Calculated properties

PET-MAD-S 1.6 (machine-learned potential) predicts that Au3CuSc4 [Im-3m, no. 229] has a V/N of 19.0 Å³ per atom. PBEsol+D3 gives cristobalite-type BO4P a V/N of 9.9 Å³ per atom. In experiments on BO4P (I-4), the volume is 10.38 Å³/atom (diffraction). WC gives alpha-Ti [P6_3/mmc, no. 194] (under biaxial strain of -0.8% in the (0001) plane) a V/N of 16.7 Å³ per atom. Measurements on unstrained Ti (P63/mmc) find a volume of 17.66 Å³/atom (diffraction). r2SCAN predicts that C15 TaV2 [Fd-3m] has a V/N of 14.9 Å³ per atom. In the lab, it shows a volume of 15.29 Å³/atom (diffraction). PBEsol predicts that C3Ta2Zr [I4/mmm, no. 139] has a V/N of 11.5 Å³ per atom. PET-OMAD-S (machine-learned potential) predicts that rock-salt KBr [Fm-3m] has a V/N of 35.1 Å³ per atom. In experiments on KBr (Fm-3m), the volume is 35.94 Å³/atom (diffraction). r2SCAN+rVV10 gives GaAl2NP2 [P3m1] a V/N of 16.8 Å³ per atom. PBEsol gives CN2Ti4 [I4/mmm, no. 139] a V/N of 10.8 Å³ per atom. Tersoff (force field) predicts that Ge3Si [P3m1, no. 156] (under biaxial strain of -4.5% in the (0001) plane) has a V/N of 20.5 Å³ per atom. PBEsol gives chalcopyrite-ordered As2GaIn a V/N of 25.3 Å³ per atom. r2SCAN predicts that zinc-blende AlAs [F-43m] (at 1.5 GPa) has a V/N of 22.5 Å³ per atom. As measured, AlAs (F-43m) at ambient pressure has a volume of 22.67 Å³/atom (diffraction). PBEsol predicts that Ca3Cd2Hg [P-3m1, no. 164] has a V/N of 26.4 Å³ per atom. SCAN predicts that Ca4STe3 [Pm-3m, no. 221] has a V/N of 30.2 Å³ per atom. PET-MAD-S 1.6 (machine-learned potential) predicts that rocksalt MgS [Fm-3m, no. 225] (at a pressure of 5 GPa) has a V/N of 16.7 Å³ per atom. As measured, MgS (Fm-3m) at ambient pressure has a volume of 17.61 Å³/atom (diffraction). PBEsol gives B2 AuZn (under biaxial strain of +0.8% in the (001) plane) a V/N of 15.3 Å³ per atom. Experiment gives unstrained AuZn (Pm-3m) a volume of 15.58 Å³/atom (diffraction). r2SCAN gives fluorite-type CoSi2 (uniaxial strain ∥ [001]: -0.75%) a V/N of 12.5 Å³ per atom. Experiment gives unstrained CoSi2 (Fm-3m) a volume of 12.87 Å³/atom (diffraction). GFN1-xTB (tight binding) predicts that zincblende GeSi (under biaxial strain of -2.4% in the (001) plane) has a V/N of 22.6 Å³ per atom. optB86b-vdW predicts that B2 IrAl [Pm-3m] (-0.5% biaxial strain in the (001) plane) has a V/N of 13.5 Å³ per atom. GFN1-xTB (tight binding) gives fcc Sn a V/N of 20.2 Å³ per atom. When Sn (I41/amd) is measured, the volume is 27.05 Å³/atom (diffraction). SevenNet-l3i5 (machine-learned potential) predicts that Al has a V/N of 16.5 Å³ per atom. As measured, Al (Fm-3m) has a volume of 16.60 Å³/atom (diffraction). PET-MAD-S 1.6+D3(BJ) (machine-learned potential) gives Cs2HgO2 [I4/mmm, no. 139] a V/N of 27.9 Å³ per atom. Experimentally, it has a volume of 27.46 Å³/atom (diffraction). PBE gives TaGa3 [I4/mmm] a V/N of 16.1 Å³ per atom. As measured, TaGa3 (I4/mmm) has a volume of 16.05 Å³/atom (diffraction). PBE gives L12 Pd3Sc [Pm-3m, no. 221] a V/N of 16.1 Å³ per atom. In the lab, it shows a volume of 15.79 Å³/atom (diffraction). PW91 gives rocksalt SrTe [Fm-3m, no. 225] (uniaxial strain ∥ [001]: -3%) a V/N of 37.0 Å³ per atom. PBE predicts that hcp Re [P63/mmc] (+1.2% biaxial strain in the (0001) plane) has a V/N of 15.2 Å³ per atom. When unstrained Re (P63/mmc) is measured, the volume is 14.71 Å³/atom (diffraction). r2SCAN predicts that Ta2Si [I4/mcm] has a V/N of 16.0 Å³ per atom. LDA gives C [Fd-3m] (at 5 GPa) a V/N of 5.5 Å³ per atom. Experiment gives C (Fd-3m) at ambient pressure a volume of 5.67 Å³/atom (303 K, diffraction). PET-OMAD-S (machine-learned potential) gives C2NTaZr2 [P3m1, no. 156] a V/N of 11.8 Å³ per atom. PBEsol gives smithsonite (CO3Zn) [R-3c, no. 167] a V/N of 9.3 Å³ per atom. When it is measured, the volume is 9.39 Å³/atom (diffraction). PBE gives IrRu3 [P-6m2, no. 187] a V/N of 14.0 Å³ per atom. PET-OMat-S (machine-learned potential) gives Al2AsSb [P-4m2, no. 115] (under biaxial strain of +1.5% in the (001) plane) a V/N of 27.2 Å³ per atom. PET-OMAD-S (machine-learned potential) predicts that rock-salt CaO [Fm-3m] (at 4 GPa) has a V/N of 13.1 Å³ per atom. When CaO (Fm-3m) at ambient pressure is measured, the volume is 13.97 Å³/atom (293 K, diffraction).